Within DFT (LDA), CuN2 (space group R-3m) (on the lattice of CuO2) is found to have a lowest optical phonon at the zone centre (negative if imaginary) of 430.9 cm⁻¹.

PbBiBa₂S₆ (space group P4/mmm, #123) was studied in SCAN+rVV10, where its reflectance at 589 nm equals 24.52 %, its refractive index at 589 nm equals 2.394, its extinction coefficient at 589 nm equals 1.081, its refractive index at 193 nm equals 1.369 and its extinction coefficient at 193 nm equals 1.676.

C₂H₆Se₆ (space group P2₁/c, #14) was studied in MS1, where its mean electron effective mass equals 1.60 electron masses.

Within DFT (LDA), Sn₂Hg₂Sr (space group P2₁/m, #11) is found to have a density of states within about 0.2 eV of the Fermi level of 0.232 states/eV per atom.

AlAgSe₂ (space group Ibam, #72) was studied in DFT-r2SCAN, where its calculated smallest direct gap equals 2.315 eV. As measured, AlAgSe2 (I-42d) has a band gap of 2.55 eV.

Within PET-MAD-S 1.6 (machine-learned potential), W₄Ge₃Si₅ (space group Cm, #8) (+1.2% biaxial strain in the (010) plane) is found to have a volume of 14.3 Å³ per atom.

B8 AlAs (+2% biaxial strain in the (0001) plane) was studied in r²SCAN+D3(BJ), where its volume equals 18.3 Å³ per atom. Experimentally, unstrained AlAs (F-43m) has a volume of 22.67 Å³/atom (diffraction).

CuAu₃ (space group P6₃/mmc, #194) was studied in DFT-PBEsol, where its bulk modulus equals 172 GPa.

Within DFT-HSE06, NiPtZr₂Ge₂ (space group R3m, #160) (remark: doubtful: it includes the strain energy of another functional's geometry) is found to have a formation energy of -1.03 eV per atom.

Nb₅Ba₂O₉ (space group P4/mmm, #123) (+3% biaxial strain in the (001) plane) was studied in r²SCAN+SOC, where its density of states within about 0.4 eV of the Fermi level equals 0.196 states/eV per atom, its energy relative to the unstrained cell equals 29.86 meV/atom and its mean in-plane stress, positive in tension equals 11.16 GPa.

Ag₂GeTe₃ (space group Cmc2₁, #36) (-3% biaxial strain in the (100) plane) was studied in DFT-HSE06, where its longest distance from Te to its first shell of neighbours equals 2.807 Å and its strain normal to the (100) plane equals 3.084 %.

Within DFT-HSE06, Sn₂ZnLu (space group P4/nmm, #129) is found to have a bulk modulus of 67 GPa.

Within SevenNet-l3i5 (machine-learned potential), WSr₃O₆ (space group C2/m, #12) (+2% biaxial strain in the (010) plane) is found to have a volume of 15.8 Å³ per atom.

Within DFT-r2SCAN, BiMg₆SbN (space group F4̄3m, #216) (+2% biaxial strain in the (001) plane) is found to have a volume of 20.0 Å³ per atom.

MgCaPH (space group R3̄m, #166) was studied in DFT-PBEsol, where its volume equals 18.1 Å³ per atom.

TaMo8 (space group I4/mmm) was studied in DFT-PBEsol, where its volume equals 15.6 Å³ per atom.

TiSe₂ (space group P6₃mc, #186) (at 3 GPa) was studied in r²SCAN+D3(BJ), where its volume equals 20.7 Å³ per atom. In the lab, TiSe2 (P-3m1) at ambient pressure shows a volume of 21.80 Å³/atom (diffraction).

CuGeP2 (space group Cm) was studied in DFT-r2SCAN, where its density equals 4.433 g/cm³ and its mean distance to the nearest neighbour equals 2.265 Å.

Within MACE-MPA-0 (machine-learned potential), Ni₇V (space group Fm3̄m, #225) is found to have a formation energy of -0.06 eV per atom.

CrFePt6 (space group P4/mmm) (-1.6% biaxial strain in the (110) plane) was studied in DFT-PBEsol, where its net magnetic moment equals 0.89 μB per atom.

SnBrCl (space group Cmmm) was studied in DFT-r2SCAN, where its volume equals 34.1 Å³ per atom.

Bi₂SnPb (space group I4̄2d, #122) was studied in DFT-r2SCAN, where its volume equals 43.7 Å³ per atom.

Within G0W0+BSE, ilmenite-type LiNbO3 (space group R-3) (+1.5% uniaxial strain along [1-100]) is found to have a binding energy of the lowest direct exciton of 0.977 eV, an energy of the lowest bright exciton of 5.391 eV and a refractive index at 589 nm with excitons of 2.104. When unstrained LiNbO3 (R3c) is measured, the refractive index is 2.29 (at 600 nm).

Al₄CoRu₃La₂ (space group P4̄m2, #115) (on the lattice of La2Ru3CoGa4) was studied in DFT-PBEsol, where its bulk modulus equals 118 GPa.

Ta2Se3 (space group P21/m) (+1.5% uniaxial strain along [100], other dimensions held) was studied in DFT-r2SCAN, where its mean distance to the nearest neighbour equals 2.579 Å, its shortest distance from Se to its first shell of neighbours equals 2.521 Å and its longest distance from Se to its first shell of neighbours equals 3.154 Å.

Within DFT-PBEsol, Ag₈Ni (space group I4/mmm, #139) (+2.25% shear strain between [001] and [100]) is found to have an energy relative to the unstrained cell of 1.625 meV/atom and a shear stress of 1.399 GPa.

Ti₂Al₂O₇ (space group Fd3̄m, #227) was studied in CHGNet 0.3.0 (machine-learned potential), where its volume equals 10.0 Å³ per atom.

Pd₄Co₃Fe₈Mn (space group P4mm, #99) was studied in DFT-PBEsol, where its transverse speed of sound in a polycrystal equals 2.922 km/s and its elastic Debye temperature equals 425.3 K.

Within DFT-PBEsol, SnSbO₄ (space group I4̄m2, #119) is found to have a formation energy of -1.49 eV per atom.

Within DFT-r2SCAN, Lu₂YFr₃S₆ (space group C2/m, #12) (at 2 GPa) is found to have a hole mass (harmonic mean over directions) of 0.566 m_e.

Within DFT-r2SCAN, CsGa5S8 (space group C2/m) (remark: doubtful) is found to have a mean electron effective mass of 1.01 electron masses.

Ni₄Ca₄Si₃Ge (space group R3, #146) was studied in MACE-MPA-0 (machine-learned potential), where its volume equals 19.7 Å³ per atom.